{"compound": "Cu2O", "space_group": "Pn-3m", "system": "+1.6% biaxial strain in the (001) plane", "method": "rigid-ion Morse (force field)", "remark": "without LO-TO splitting", "highest Γ-point phonon frequency [cm-1]": 721, "observed": "unstrained Cu2O (cuprite, Pn-3m): highest zone-centre phonon = 605 cm⁻¹ (single crystal, infrared reflectance with Kramers-Kronig transformation)"}
{"compound": "CrOCl", "system": "sheet", "method": "hybrid DFT (HSE06)", "electron affinity [eV]": 4.2}
{"compound": "LiAgCl₃", "space_group": "R3c", "method": "PET-MAD-S 1.6 (machine-learned potential)", "C11 [GPa]": 33.36, "C12 [GPa]": 44.30, "C13 [GPa]": 26.76, "C33 [GPa]": 57.23, "C44 [GPa]": -6.85}
{"compound": "SiZr3O8", "space_group": "P-4m2", "method": "DFT (PBEsol)", "remark": "doubtful: it includes the strain energy of another functional's geometry", "heat of formation [eV atom⁻¹]": -3.1}
{"compound": "CrBiO₄", "space_group": "Cmcm", "method": "SevenNet-0 (machine-learned potential)", "lowest Γ-point phonon frequency excluding acoustic modes (imaginary reported as negative) [cm-1]": -142.7}
{"compound": "Be3CdO4", "space_group": "Amm2", "system": "on the lattice of Be3ZnO4", "method": "PBE+U", "calculated min. direct gap [eV]": 2.554}
{"compound": "MnBi₂Te₄", "system": "2D slab, +3% biaxial strain in its plane", "method": "RPBE", "ionization potential (IP) [eV]": 4.9}
{"compound": "SnSi₅C₆", "space_group": "P3m1", "system": "+1.2% biaxial strain in the (0001) plane", "method": "PBE+D3", "remark": "doubtful: it includes the strain energy of another functional's geometry", "ΔE vs. the undeformed cell [meV per atom]": 6.421}
{"compound": "BaPbO₃", "space_group": "Imma", "system": "-1.5% uniaxial strain along [100]", "method": "HSE06@PBE", "calculated min. direct gap [eV]": 0.502}
{"compound": "RuCo3GeSi3", "space_group": "R3", "system": "-1.5% biaxial strain in the (0001) plane", "method": "PET-OMat-S (machine-learned potential)", "ΔE vs. the undeformed cell [meV per atom]": 5.959, "mean in-plane stress σ∥ (positive = tensile) [GPa]": -5.454}
{"compound": "briartite (Cu₂FeGeS₄)", "system": "-1.6% uniaxial strain along [001]", "method": "DFT (PBE)", "remark": "not the ground state", "mean density of states in a window of roughly ±0.2 eV centred on EF [states/eV per atom]": 0.232, "electron spin polarization in an energy window around EF [%]": -50.89, "highest spin magnetic moment among all atomic sites [μB]": 2.993, "ΔE vs. the undeformed cell [meV per atom]": 0.853, "uniaxial stress (+ tensile, − compressive) [GPa]": -0.914, "observed": "Cu2FeGeS4 (I-42m): ordered moment = 3.5 μB (for Fe, give or take 0.3, at 4.2 K, by neutron diffraction, on a powder)"}
{"compound": "CoAg₃", "space_group": "Pmmm", "method": "DFT (PBE)", "calculated energy gap [eV]": 0.0}
{"compound": "GaAl₅P₆", "space_group": "Cm", "method": "DFT (PBEsol)", "min. Al–1NN distance [Å]": 2.365, "distance from aluminum to the furthest atom in its first coordination sphere [Å]": 2.371}
{"compound": "orthorhombic MgSiN₂", "system": "+2.4% uniaxial strain along [010]", "method": "PBE+D3(BJ)", "ΔE vs. the undeformed cell [meV per atom]": 3.942, "uniaxial stress (+ tensile, − compressive) [GPa]": 4.978}
{"compound": "β-Si3N4", "space_group": "P63/m", "system": "started as P63/m", "method": "DFT (r2SCAN)", "heat of formation [eV atom⁻¹]": -1.3, "observed": "formation enthalpy = -1.226 eV/atom (powder, 298.15 K, fluorine combustion calorimetry)"}
{"compound": "H₂CdGeO₄", "space_group": "Pm", "method": "DFT (PBEsol)", "heat of formation [eV atom⁻¹]": -1.3}